DFT results

1. Ca$_8$MnGe$_2$O$_{14}$ [Imm2, No. 44]: DFT (r2SCAN) net moment 0.12 μB per atom
2. zinc-blende GaSb [F-43m], +1.6% uniaxial strain along [001], other dimensions held: PET-OMat-S (machine-learned potential) (remark: without LO-TO splitting) top optical phonon 207 cm⁻¹ [experimental value: unstrained GaSb (zinc blende, F-43m): highest zone-centre phonon = 225.6 cm⁻¹ (Raman scattering)]
3. Mg$_2$TiO$_4$ (magnesium orthotitanate) [P4$_1$22, No. 91], -1.5% (001) biaxial strain: DFT (r2SCAN) hole mass (harmonic mean over directions) 1.971 m_e
4. Pu2C3-type lanthanum sesquicarbide: PET-OMat-S (machine-learned potential) energy of formation -0.27 eV per atom
5. wurtzite copper(I) chloride [P6$_3$mc, No. 186], -1% (0001) biaxial strain: PW91 energy relative to the unstrained cell 0.648 meV/atom, mean in-plane stress, positive in tension -0.547 GPa
6. CaSc$_2$NbO$_6$ [R32, No. 155]: DFT (PBEsol) density of states at the Fermi level 0.487 states/eV per atom
7. Y2Sc2InN5 [Cm]: DFT (PBEsol) calculated band gap 0.96 eV
8. YScGaN$_3$ [P3m1, No. 156], -1.2% (0001) biaxial strain: revPBE+SOC calculated band gap 0.80 eV
9. SnMgTe2 [P-6m2], at 4 GPa: rev-vdW-DF2 lattice constant a 4.277 Å, lattice constant c 17.19 Å, density 4.857 g/cm³, mean distance to the nearest neighbour 2.753 Å, shortest distance from Mg to its first shell of neighbours 2.640 Å, longest distance from Mg to its first shell of neighbours 2.786 Å
10. LaCo$_2$As$_2$ [I4/mmm, No. 139], +1.5% (001) biaxial strain: SevenNet-0 (machine-learned potential) volume 17.5 Å³ per atom [experimental value: unstrained LaCo2As2 (I4/mmm): volume = 17.21 Å³/atom (298 K, diffraction)]
11. TiTa$_2$Nb$_2$N$_5$ [C2/m, No. 12], (010) plane strained biaxially by +3%, remaining dimensions unchanged: DFT (PBEsol) density of states within about 0.2 eV of the Fermi level 0.375 states/eV per atom, energy relative to the unstrained cell 41.29 meV/atom, mean in-plane stress, positive in tension 19.50 GPa
12. CdZnGa$_4$O$_8$ [F-43m, No. 216], ε_[110] = -1.2%, uniaxial: MACE-MPA-0+D3(BJ) (machine-learned potential) volume 11.1 Å³ per atom
13. PbCl$_2$ (lead chloride), 2D sheet: SCAN calculated smallest direct gap 3.997 eV
14. Mg$_4$CoCu [P6$_2$22, No. 180]: DFT (PBE) lattice constant a 5.243 Å, lattice constant c 13.37 Å
15. CGeSi$_4$ [Imm2, No. 44], ε_[100] = -3%, uniaxial: SevenNet-l3i5 (machine-learned potential) (remark: doubtful: it relaxed to a cell whose proportions differ from the given one's by over 8%) energy relative to the unstrained cell 5.603 meV/atom, uniaxial stress, positive in tension -3.397 GPa
16. Y$_2$HfTiO$_7$ [Cm, No. 8], (010) plane strained biaxially by -3%, remaining dimensions unchanged: DFT (PBEsol) mean electron mass 4.71 electron masses